First-principles data

Formula  Symmetry  System  Method  Remark  Atomic volume [A^3/atom]  experiment
Ni  Fm-3m  started as Fmmm  ADP (force field)  -  10.9  volume 10.94 Å³/atom (293 K, diffraction)
Mn3Co3Pt2  P4mm  -2% biaxial strain in the (001) plane  MACE-MPA-0 (machine-learned potential)  not the ground state  12.8  -